Q: What does r2SCAN+D3(BJ) give for argutite (GeO₂) (remark: doubtful: it includes the strain energy of another functional's geometry)?
A: The energy relative to the Fd-3m structure is -314.0 meV/atom.

Q: What does LDA give for sodium lithium selenide (NaLiSe) (space group P4/nmm)?
A: The theoretical band gap is 2.6 eV.

Task: estimate the PBEsol result for Co₆MgSi₄Ge₂ (space group P3m1) (-1% isotropic strain within the (0001) plane).
Answer: density of states within about 0.4 eV of the Fermi level 0.511 states/eV per atom, energy relative to the unstrained cell 3.344 meV/atom and mean in-plane stress, positive in tension -4.323 GPa

Task: estimate the PBEsol result for lead zirconium oxide (PbZrO₃) (space group P4mm) (+1.5% isotropic strain within the (001) plane).
Answer: strain normal to the (001) plane -1.365 %

Task: estimate the PBE result for Pb₈S₂Se₃Te₃ (space group Pmm2) ([001] axis strained uniaxially by +2%).
Answer: energy relative to the unstrained cell 1.451 meV/atom and uniaxial stress, positive in tension 0.650 GPa

Q: What does PBEsol give for indium gallium aluminum phosphide (In₂GaAlP₄) (space group R3m)?
A: The density is 4.103 g/cm³, the mean distance to the nearest neighbour is 2.418 Å, the lattice constant a is 4.007 Å, the lattice constant c is 39.32 Å and the mean distance from the P site to its 4 nearest neighbours is 2.456 Å.

Q: What does r2SCAN give for AgPt₃Au₂ intermetallic (space group C2) (-0.8% isotropic strain within the (001) plane)?
A: The longest distance from Ag to its first shell of neighbours is 2.909 Å and the strain normal to the (001) plane is 0.904 %.

Q: What does PBEsol give for ordered Zr₀.₅Ti₀.₅N (space group P4/mmm)?
A: The lowest optical phonon at the zone centre (negative if imaginary) is 226.7 cm⁻¹.

Task: estimate the PBEsol result for tungsten oxide (WO₃) (space group P4̄2₁m) ([110] axis strained uniaxially by +0.5%).
Answer: energy relative to the unstrained cell 0.180 meV/atom and uniaxial stress, positive in tension 0.847 GPa

Task: estimate the PBE+rVV10L result for 2H-TaS2 (space group P63/mmc) (at 6 GPa).
Answer: volume 18 Å³/atom
Measurements on TaS2 (P63/mmc) at ambient pressure find a volume of 19.18 Å³/atom (diffraction).

Q: What does PET-MAD-S 1.6 (machine-learned potential) give for ordered Hf₀.₅Zr₀.₅N (space group P4/mmm) (-3% isotropic strain within the (001) plane)?
A: The lowest optical phonon at the zone centre (negative if imaginary) is 118.9 cm⁻¹.

Q: What does PBEsol give for ordered Ge₀.₇₅Si₀.₂₅O₂ (space group C2/m) (-2.4% axial strain along [100] at fixed cross-section)?
A: The theoretical band gap is 2.6 eV.

Task: estimate the PBE result for Be5Hf (space group P6/mmm).
Answer: elastic constant C33 279.6 GPa, elastic constant C44 162.0 GPa, Poisson's ratio (Hill average) 0.158, longitudinal speed of sound in a polycrystal 6.868 km/s, transverse speed of sound in a polycrystal 4.377 km/s and elastic Debye temperature 661.4 K

Task: estimate the PBEsol result for L12 FeNi₃ (space group Pm3̄m).
Answer: density of states within about 0.2 eV of the Fermi level 0.757 states/eV per atom, spin polarisation near the Fermi level -58.75 % and largest spin moment on one atom 2.828 μB
Measurements on FeNi3 (Pm-3m) find an ordered moment of 2.99 μB (Cu3Au type, for Fe, ordered state).

Q: What does PBEsol give for MnFe₂Ni₃ intermetallic (space group P2/m) (-0.75% isotropic strain within the (001) plane)?
A: The density of states within about 0.2 eV of the Fermi level is 1.012 states/eV per atom, the spin polarisation near the Fermi level is 23.58 %, the largest spin moment on one atom is 2.426 μB, the energy relative to the unstrained cell is 1.846 meV/atom and the mean in-plane stress, positive in tension is -3.242 GPa.

Q: What does HSE06 give for TiZrSrBaO₆ (space group Pmm2) ([001] axis strained uniaxially by -1.6%)?
A: The theoretical band gap is 3.8 eV.

Task: estimate the PBEsol result for Co2Ni3Si10 (space group R-3m) (-0.8% biaxial strain in the (0001) plane).
Answer: strain normal to the (0001) plane 0.531 %

Task: estimate the CHGNet 0.3.0+D3(BJ) (machine-learned potential) result for magnesium silver phosphide (MgAgP) (space group Pnma) (remark: without LO-TO splitting).
Answer: highest zone-center phonon 314 cm-1

Task: estimate the PBE result for nickel tin phosphide (Ni₂SnP) (space group Pnma).
Answer: largest spin moment on one atom 0.000 μB

Q: What does LDA give for potassium tantalum oxide (K₃TaO₈) (space group I4̄2m)?
A: The theoretical band gap is 3.2 eV.

Q: What does LDA give for V₆PN₂ (space group P3̄1m) (33% unlike-species pairs, P3̄1m ordering)?
A: The density of states within about 0.4 eV of the Fermi level is 0.782 states/eV per atom and the energy relative to the P312 order is -23.25 meV/atom.

Task: estimate the HSE06 result for TiSiC₂ (space group P6₃mc).
Answer: theoretical smallest direct gap 1.895 eV

Task: estimate the PBEsol result for fcc Ti.
Answer: density of states within about 0.2 eV of the Fermi level 1.656 states/eV per atom and mean Fermi velocity 3.553 10⁵ m/s

Task: estimate the SevenNet-l3i5 (machine-learned potential) result for Na2IrO3 (space group C2/m).
Answer: volume 12 Å³/atom